Computed values

r2SCAN predicts that Na₂SiP₂ (No. 72) has a lowest optical phonon at the zone centre (negative if imaginary) of 75.68 cm⁻¹, a mean electronic relative permittivity of 5.995 and a long-wavelength refractive index (mean over directions) of 2.448.
MS-PBEl predicts that Pb₂In₇ (No. 162) (remark: doubtful) has a density of states within about 0.2 eV of the Fermi level of 0.459 states/eV per atom.
PBEsol gives NbLaBa₂O₆ (No. 12) a mean electronic relative permittivity of 4.938 and a long-wavelength refractive index (mean over directions) of 2.222.
SOGGA predicts that LaKS₂ (No. 166) (uniaxial [11̄00] strain of -3%) has a lowest optical phonon at the zone centre (negative if imaginary) of 96.57 cm⁻¹.
r2SCAN gives Mg2VO4 (C2/m) a volume of 11.4 Å³/atom.
PBEsol predicts that AgYLaSr (No. 99) (lattice fixed to that of CaLaYAg) has a mean distance to the nearest neighbour of 3.199 Å and a mean distance from the Sr site to its 13 nearest neighbours of 3.604 Å.
PBEsol predicts that Al₅AsSb₄ (No. 82) (1.5 GPa) (remark: without LO-TO splitting) has a highest zone-center phonon of 339 cm-1.
HSE06 predicts that Cu₃Pt (No. 221) has a volume of 12.8 Å³/atom.
PBEsol+DMFT gives RhNaKRbH₆ (No. 156) a theoretical band gap of 3.41 eV.
PBEsol predicts that CoMoVTi (No. 216) (remark: without LO-TO splitting) has a highest zone-center phonon of 270 cm-1.
HSE06 gives vacancy-ordered double perovskite PbCs₂Cl₆ a volume of 34.3 Å³/atom. In the lab, it shows a volume of 31.38 Å³/atom (diffraction).
SevenNet-0 (machine-learned potential) predicts that NiAuSb₂ (No. 164) has a formation energy of -0.18 eV/atom.
PBEsol gives WCa₂SeO₈ (No. 82) a transverse speed of sound in a polycrystal of 2.682 km/s and an elastic Debye temperature of 383.9 K.
r2SCAN-L gives Pd₂SrGeP (No. 107) a formation energy of -0.76 eV/atom.
r2SCAN gives CaRhO6I (P312) a volume of 12.9 Å³/atom.
PBEsol gives RuY₂Si₂ (No. 127) a density of states within about 0.2 eV of the Fermi level of 0.569 states/eV per atom.
rMS-RPBEl gives Sn₂Be₂PAs₃ (No. 5) (+3% biaxial strain parallel to (001), zero out-of-plane strain) an energy relative to the unstrained cell of 18.05 meV/atom and a mean in-plane stress, positive in tension of 4.221 GPa.
PET-OMAD-S (machine-learned potential) predicts that W₃Ta (No. 71) (biaxially strained by -2% in the (001) plane) has an energy relative to the unstrained cell of 17.54 meV/atom and a mean in-plane stress, positive in tension of -9.064 GPa.
PET-OMat-S (machine-learned potential) predicts that rutile SnO2 (P42/mnm) (+1.6% uniaxial strain along [110]) has a volume of 12.8 Å³/atom. Experimentally, unstrained SnO2 (P42/mnm) has a volume of 11.92 Å³/atom (diffraction).
MS2 gives HfSiC₂ (No. 186) (5 GPa) a theoretical band gap of 1.17 eV.
PBEsol gives cubic Sr₂Si (No. 225) (biaxially strained by -0.8% in the (001) plane) an energy relative to the unstrained cell of 1.397 meV/atom and a mean in-plane stress, positive in tension of -0.615 GPa.
PBEsol predicts that ZnIn2SnO6 (R3) (+1.2% uniaxial strain along [0001]) has a lowest optical phonon at the zone centre (negative if imaginary) of 106.2 cm⁻¹.
LDA gives V4ZnC2Sb (P-6m2) a density of states within about 0.2 eV of the Fermi level of 0.766 states/eV per atom.
TASK predicts that Al₃InSbAs₃ (No. 156) has a hole mass (harmonic mean over directions) of 0.292 m_e.